We ran DFT-r2SCAN on Pd7Ta in I4/mmm and found that its K0 is 198 GPa.
When IrAl2 in Pnma is calculated with DFT-r2SCAN, the ΔHf is -0.84 eV atom⁻¹.
When cubic strontium titanate(110) is calculated with band alignment in G0W0 (on r²SCAN's bands), the ionization energy (G0W0) is 7.25 eV and the E_vac − E_CBM (G0W0, most stable face) is 3.63 eV. Measurements on SrTiO3 (Pm-3m) find an electron affinity of 3.9 eV. Measurements on SrTiO3 (cubic perovskite, Pm-3m) find an ionisation energy of 7.5 eV ((001) face, photoelectron spectroscopy).
When NiCa(0001) in R-3m is calculated with r²SCAN+rVV10, the WF is 2.98 eV.
We ran the RPA on the bulk modulus (on r²SCAN's orbitals) on scheelite-type zirconium germanate and found that its RPA bulk modulus is 236 GPa. Experimentally, it has a bulk modulus of 238 GPa.
We ran r²SCANh on SnCu8Ge7O8N8 in Cm and found that its theoretical band gap with SOC is 1.82 eV, its ρ is 5.29 g/cm³ and its decomposition energy (negative if stable) is 118 meV atom⁻¹.
We ran PBEsol against the same mixture relaxed again on Ti5Ge4 in Pnma (compare: mixture) and found that its E(compound) − E(competing-phase mixture) in PBEsol is -16 meV atom⁻¹.
When SrPb3S4 in R-3m is calculated with G0W0 with spin-orbit coupling, the theoretical energy gap is 1.19 eV.